DFT results

At the PBE+D3(BJ) level, Bi2Se4Zn [No. 166] shows a unit cell dimension a of 4.039 Å, a lattice parameter c of 37.44 Å, a density ρ of 7.528 g/cm^3, a ⟨d_NN⟩ of 2.777 Å and a mean interlayer distance of 12.48 Å.

According to DFT (r2SCAN), CdHgSTe(11-20) surface [No. 156] (4.4 Å slab) has an ionization energy of 5.82 eV.

At the WC level, the (11-20) surface of Sn4GeSeTe4 [R3m] (4.3 Å film) shows an ionization energy of 4.69 eV.

At the DFT-PBE level, SiCO4 [Cc] shows a unit cell dimension a of 10.15 Å, a cell parameter along the b axis of 7.281 Å, a lattice parameter c of 4.411 Å, a density ρ of 2.309 g/cm^3, a ⟨d_NN⟩ of 1.457 Å and a conventional-cell β of 113.3 °.

According to DFT-PBEsol, the (100) surface of GaAl4P5 [I-4] (17.4 Å film) has an ionization energy of 5.54 eV.

At the WC level, a neutral O vacancy (next to 2 Sn) in Ba2TiSnO6 [Amm2] (30-atom cell, from the pure elements) (remark: doubtful: it includes the strain energy of another functional's geometry) shows an E_form of 3.94 eV.

At the PBE+D3(BJ) level, W4S5Se3 [Pm] shows a unit cell dimension a of 5.536 Å, a cell parameter along the b axis of 3.198 Å and a lattice parameter c of 12.39 Å.

At the DFT-PBE level, the (11-20) surface of Pd2SeTe [P-6m2] (4.1 Å film) shows a ⟨d_NN⟩ of 2.545 Å, a slab thickness between the outermost nuclei of 2.819 Å and a shortest interatomic distance of 2.499 Å.

According to DFT-PBE, a sheet of SnGeSSe has a ΔE_mix vs. isostructural 2D Sn2SSe and 2D Ge2SSe of -0.534 meV per atom.

At the DFT-PBE level, the (010) surface of FeCo [Cmmm] (4.0 Å film) shows a ⟨d_NN⟩ of 2.388 Å, a slab thickness between the outermost nuclei of 2.054 Å and a shortest interatomic distance of 2.326 Å.

According to PBEsol+SOC, substitutional iodine (I_Se) in selenium [No. 55] (doped with 3.12% iodine) (remark: doubtful) has a density of electronic states g(E) within roughly 0.4 eV on either side of the Fermi level of 0.436 states/eV per atom.

At the DFT (LDA) level, Sn substituting for Sb in Ge2SbGaTe4Se [P3m1] (1 in 4) (remark: doubtful) shows a substitution energy of -0.17 eV.

According to DFT (r2SCAN), Ag2GaInSe4(100) surface [No. 82] (12.0 Å slab) has a ⟨d_NN⟩ of 2.458 Å, a slab thickness between the outermost nuclei of 12.55 Å and a shortest interatomic distance of 2.273 Å.

According to DFT (LDA), Al3CuNiPt(110) surface [No. 99] (8.4 Å slab) has a work function Φ of 4.91 eV.

According to DFT-PBE, the (100) surface of RbNaLi2O2 [Pmn21] (3.4 Å film) has an ionization energy of 2.83 eV.

According to DFT-PBEsol, Nb2O8VW(010) surface [No. 35] (3.4 Å slab) (remark: not the ground state) has a ⟨d_NN⟩ of 1.936 Å, a slab thickness between the outermost nuclei of 2.544 Å and a shortest interatomic distance of 1.896 Å.

According to HSEsol, the (100) surface of Ge4Si [C2/m] (5.7 Å film, hydrogen-capped) (remark: doubtful: the cell's symmetry or starting geometry may have kept it from a lower structure) has a calculated band-gap energy of 2.35 eV. In experiments on bulk Ge0.8Si0.2 (alloy, Fd-3m), the band gap is 0.86 eV (single crystal).

According to PET-OMAD-S (machine-learned potential), the (001) surface of NbIrSi [Pnma] (10.9 Å film) has a surface energy γ of 2.88 J/m^2.

According to PET-MAD-S 1.6 (machine-learned potential), PbS2Zn [No. 160] has a lowest zone-centre optic mode frequency (negative when imaginary) of 41.47 cm⁻¹.

According to HSE06@PBE, silicon(001) surface [No. 12] (4.7 Å thick hydrogen-passivated film) has a CBM depth below vacuum of 3.08 eV.

According to SevenNet-l3i5 (machine-learned potential), Au substituting for Zn in Cd3ZnTe4 [P-43m] (1 in 4) has a substitution energy of 1.03 eV.

According to DFT-PBE, hcp scandium(10-10) surface [No. 194] (5.7 Å slab) has a density of electronic states g(E) within roughly 0.2 eV on either side of the Fermi level of 1.558 states/eV per atom.

According to r²SCAN+D3(BJ), Bi2MnTe4 [No. 166] has a volume of 31.8 Å³/atom. As measured, it has a volume of 31.69 Å³/atom (diffraction).

According to DFT (LDA), the (100) surface of Si2CGe [Pmn21] (6.9 Å film) has a CBM depth below vacuum of 4.69 eV.

At the vdW-DF level, rutile vanadium dioxide(001) surface (4.2 Å slab) shows a surface energy γ of 1.58 J/m^2.

At the DFT (LDA) level, MgSSnTe [No. 160] (remark: doubtful: the gap is so narrow that the bands may be crossed or inverted) shows a calculated band-gap energy of 0.11 eV.

According to LDA (VWN), GeSe6Sn2 [No. 162] has a calculated smallest valence-to-conduction band gap at the same k-point of 0.627 eV.

At the MACE-MPA-0 (machine-learned potential) level, AlCu2InO4 [No. 164] shows a bulk modulus B of 130 GPa.

According to B3LYP, Cd substituting for In in InGa3Se3S [P3m1] (under +2% of biaxial strain in the (0001) plane (on the ordered crystal's own axes), 1 in 4) has a calculated max. energy gap near E_F of 0.566 eV and a calculated electronic gap between occupied and empty levels of 0.000 eV.

At the DFT (LDA) level, a chlorine-on-oxygen substitution (Cl_O) (next to 1 Ti and 2 V) in O4TiV [No. 31] (doped with 6.25% chlorine) shows a density of electronic states g(E) within roughly 0.4 eV on either side of the Fermi level of 0.347 states/eV per atom, a spin polarization ratio near the Fermi energy of 39.87 %, a total spin magnetic moment of the cell of 2.873 μ_B and a maximum site-projected spin moment of 1.103 μ_B.

According to HSEsol, hexagonal tungsten trioxide(11-20) surface [No. 191] (12.3 Å slab) has an ionization energy of 7.62 eV.

According to DFT-PBEsol, CoFe3Ni3(100) surface [No. 44] (6.2 Å slab) has a density of electronic states g(E) within roughly 0.2 eV on either side of the Fermi level of 1.166 states/eV per atom, a spin polarization ratio near the Fermi energy of -64.61 % and a maximum site-projected spin moment of 2.893 μ_B.